Calculated properties

Within r2SCAN meta-GGA, AsB12P (space group R3m) is found to have a density of 3.113 g/cm³, a mean distance to the nearest neighbour of 1.775 Å, a lattice constant a of 6.057 Å, a lattice constant c of 11.87 Å, a mean distance from P to its 3 nearest neighbours of 1.929 Å and a mean distance from As to its 3 nearest neighbours of 1.980 Å.

YSc2GaC (space group P4/mmm) was studied in r2SCAN meta-GGA, where its density equals 4.431 g/cm³, its mean distance to the nearest neighbour equals 2.470 Å, its lattice constant a equals 4.507 Å, its lattice constant c equals 4.807 Å and its mean distance from the C site to its 6 nearest neighbours equals 2.303 Å.

Ga2S5Zn2 (space group P-3m1) was studied in HSE06+D3, where its density equals 4.096 g/cm³, its mean distance to the nearest neighbour equals 2.320 Å, its lattice constant a equals 3.650 Å, its lattice constant c equals 15.13 Å and its mean distance from the Zn site to its 6 nearest neighbours equals 2.512 Å.

PdPtRhZr (space group Pmmm) was studied in r2SCAN meta-GGA, where its density equals 13.05 g/cm³, its mean distance to the nearest neighbour equals 2.792 Å, its lattice constant a equals 3.937 Å, its lattice constant b equals 3.958 Å, its lattice constant c equals 4.046 Å and its mean distance from the Zr site to its 12 nearest neighbours equals 2.815 Å.

Within r2SCAN meta-GGA, Au3In (space group Pmmn) is found to have a density of 15.92 g/cm³.

AuK4P2Rb (space group R-3m) was studied in r2SCAN meta-GGA, where its density equals 3.400 g/cm³, its mean distance to the nearest neighbour equals 3.016 Å, its lattice constant a equals 5.632 Å, its lattice constant c equals 26.72 Å and its mean distance from the P site to its first shell of neighbours equals 2.399 Å.

Within HSE06 hybrid DFT, Ag2SiTe3 (space group C2/c) is found to have a density of 5.412 g/cm³, a mean distance to the nearest neighbour of 2.604 Å, a lattice constant a of 12.54 Å, a lattice constant b of 8.127 Å, a lattice constant c of 7.617 Å and a β of the conventional cell of 97.83 °.

Within HSE06 hybrid DFT, MgSO4 (space group I-4) is found to have a density of 1.896 g/cm³, a mean distance to the nearest neighbour of 1.536 Å, a lattice constant a of 5.252 Å, a lattice constant c of 7.643 Å and a mean distance from the S site to its 4 nearest neighbours of 1.458 Å. Measurements on MgSO4 (orthorhombic) find a density of 2.93 g/cm³ (observed density).

Ga3Rh (space group Pm-3m) was studied in r2SCAN meta-GGA, where its density equals 8.802 g/cm³, its mean distance to the nearest neighbour equals 2.751 Å, its lattice constant a equals 3.890 Å and its mean distance from the Ga site to its 12 nearest neighbours equals 2.751 Å.

Within r2SCAN meta-GGA, Zn2Hg3Te5 (space group I-4m2) is found to have a density of 6.989 g/cm³, a mean distance to the nearest neighbour of 2.735 Å, a lattice constant a of 4.504 Å, a lattice constant c of 32.11 Å and a mean distance from the Zn site to its 4 nearest neighbours of 2.674 Å.

MnTaTi (space group Imma) was studied in r2SCAN meta-GGA, where its density equals 10.57 g/cm³, its mean distance to the nearest neighbour equals 2.595 Å, its lattice constant a equals 4.946 Å, its lattice constant b equals 5.242 Å, its lattice constant c equals 6.878 Å and its mean distance from the Ti site to its 6 nearest neighbours equals 2.534 Å.

Within DFT (PBEsol), YHfIr2 (space group P4/mmm) is found to have a density of 14.82 g/cm³, a mean distance to the nearest neighbour of 2.827 Å, a lattice constant a of 3.190 Å, a lattice constant c of 7.179 Å and a mean distance from the Y site to its 14 nearest neighbours of 3.141 Å.

PbS2 (space group P6_3mc) was studied in r²SCAN+D3(BJ), where its density equals 6.203 g/cm³, its mean distance to the nearest neighbour equals 2.684 Å, its lattice constant a equals 3.821 Å, its lattice constant c equals 11.49 Å and its mean distance from Pb to its 6 nearest neighbours equals 2.685 Å.

Co2IrLa (space group C2/m) was studied in r2SCAN meta-GGA, where its density equals 9.736 g/cm³, its mean distance to the nearest neighbour equals 2.537 Å, its lattice constant a equals 7.302 Å, its lattice constant b equals 4.216 Å, its lattice constant c equals 5.539 Å and its β of the conventional cell equals 116.1 °.

Li3Y6Al2In (space group Immm) was studied in r2SCAN meta-GGA, where its density equals 4.015 g/cm³, its mean distance to the nearest neighbour equals 3.163 Å, its lattice constant a equals 5.204 Å, its lattice constant b equals 7.363 Å, its lattice constant c equals 15.61 Å and its mean distance from the Li site to its 8 nearest neighbours equals 3.188 Å.

Within r2SCAN meta-GGA, ordered Mo0.5W1.5Ta (space group Cmm2) is found to have a density of 16.96 g/cm³, a mean distance to the nearest neighbour of 2.737 Å, a lattice constant a of 3.189 Å, a lattice constant b of 4.570 Å, a lattice constant c of 13.56 Å and a mean distance from the Mo site to its 14 nearest neighbours of 2.947 Å.

Within DFT (PBEsol), AlOS3W (space group P-1) is found to have a density of 5.170 g/cm³, a mean distance to the nearest neighbour of 2.178 Å, a lattice constant a of 5.378 Å, a lattice constant b of 6.534 Å, a lattice constant c of 6.730 Å and a mean distance from O to its 3 nearest neighbours of 2.191 Å.

Within r2SCAN meta-GGA, As4BiGa4In (space group Imm2) is found to have a density of 5.857 g/cm³, a mean distance to the nearest neighbour of 2.521 Å, a lattice constant a of 4.162 Å, a lattice constant b of 4.163 Å, a lattice constant c of 29.53 Å and a mean distance from the Bi site to its 4 nearest neighbours of 2.675 Å.

Within r2SCAN meta-GGA, AlPtRuTi (space group P4mm) is found to have a density of 10.65 g/cm³, a mean distance to the nearest neighbour of 2.641 Å, a lattice constant a of 3.144 Å, a lattice constant c of 5.853 Å and a mean distance from the Pt site to its 14 nearest neighbours of 2.847 Å.

In2Ga5P6Sb (space group R3m) was studied in r2SCAN meta-GGA, where its density equals 4.578 g/cm³, its mean distance to the nearest neighbour equals 2.397 Å, its lattice constant a equals 4.014 Å, its lattice constant c equals 69.08 Å and its mean distance from the P site to its 4 nearest neighbours equals 2.439 Å.

Within DFT (PBEsol), ordered Nb2In0.5Ga0.5 (space group C2/m) is found to have a density of 8.672 g/cm³, a mean distance to the nearest neighbour of 2.816 Å, a lattice constant a of 9.535 Å, a lattice constant b of 3.452 Å, a lattice constant c of 6.941 Å and a β of the conventional cell of 111.2 °.

Within r2SCAN meta-GGA, Sr2Mg2PdPtSi4 (space group C222) is found to have a density of 5.412 g/cm³, a mean distance to the nearest neighbour of 2.643 Å, a lattice constant a of 6.019 Å, a lattice constant b of 10.81 Å, a lattice constant c of 6.014 Å and a mean distance from Pd to its 4 nearest neighbours of 2.644 Å.

SSe3TiW (space group P3m1) was studied in r²SCAN+rVV10, where its density equals 6.758 g/cm³, its mean distance to the nearest neighbour equals 2.498 Å, its lattice constant a equals 3.411 Å, its lattice constant c equals 12.21 Å and its mean distance from the W site to its 6 nearest neighbours equals 2.497 Å.

Within r2SCAN meta-GGA, Cu2Se3Si (space group Imm2) is found to have a density of 5.239 g/cm³, a mean distance to the nearest neighbour of 2.327 Å, a lattice constant a of 3.888 Å, a lattice constant b of 11.55 Å, a lattice constant c of 5.535 Å and a mean distance from the Se site to its 4 nearest neighbours of 2.380 Å. In the lab, Cu2Se3Si (β, monoclinic, Cc) shows a density of 5.15 g/cm³.

BaCdO2 (space group R-3m) was studied in r2SCAN meta-GGA, where its density equals 7.027 g/cm³, its mean distance to the nearest neighbour equals 2.506 Å, its lattice constant a equals 3.652 Å, its lattice constant c equals 17.29 Å and its mean distance from the Ba site to its 6 nearest neighbours equals 2.664 Å.

Within r2SCAN meta-GGA, LaCr2SiGeC (space group P4mm) is found to have a density of 6.401 g/cm³, a mean distance to the nearest neighbour of 2.323 Å, a mean distance from Si to its 14 nearest neighbours of 2.941 Å and a mean distance from Ge to its 14 nearest neighbours of 2.968 Å.

Within r2SCAN meta-GGA, Al2SSe3Sn2 (space group Fmm2) is found to have a density of 4.514 g/cm³, a mean distance to the nearest neighbour of 2.511 Å, a lattice constant a of 6.205 Å, a lattice constant b of 11.17 Å, a lattice constant c of 11.89 Å and a mean distance from S to its 2 nearest neighbours of 2.271 Å.

Within r2SCAN meta-GGA, AsK3Na6P2 (space group Immm) is found to have a density of 2.298 g/cm³, a mean distance to the nearest neighbour of 3.114 Å, a lattice constant a of 5.113 Å, a lattice constant b of 7.228 Å, a lattice constant c of 15.33 Å and a mean distance from P to its 8 nearest neighbours of 3.116 Å.

Within r2SCAN meta-GGA, As2Bi4S3Se (space group Cm) is found to have a density of 7.105 g/cm³, a mean distance to the nearest neighbour of 2.585 Å, a lattice constant a of 11.10 Å, a lattice constant b of 4.092 Å, a lattice constant c of 12.96 Å and a β of the conventional cell of 112.8 °.

Within r2SCAN meta-GGA, AgAl4CuSi2Sr2 (space group C2) is found to have a density of 4.226 g/cm³, a mean distance to the nearest neighbour of 2.681 Å, a lattice constant a of 6.050 Å, a lattice constant b of 10.98 Å, a lattice constant c of 6.046 Å and a β of the conventional cell of 92.18 °.

hcp Al (space group P6_3/mmc) was studied in DFT (PBEsol), where its density equals 2.752 g/cm³, its mean distance to the nearest neighbour equals 2.841 Å, its lattice constant a equals 2.849 Å, its lattice constant c equals 4.633 Å and its mean distance from Al to its 12 nearest neighbours equals 2.845 Å. As measured, Al (phase not stated) has a density of 2.7 g/cm³ (4.2 K, 99.7% purity).

Cl3RbV (space group P6_3/mmc) was studied in r2SCAN meta-GGA (remark: not the ground state; doubtful: the run may have ended in a false, metastable or unconverged electronic or spin state), where its density equals 3.210 g/cm³, its mean distance to the nearest neighbour equals 2.675 Å, its lattice constant a equals 7.123 Å, its lattice constant c equals 5.716 Å and its mean distance from Cl to its 2 nearest neighbours equals 2.454 Å. In the lab, it shows a = 7.051, c = 5.985 Å (diffraction).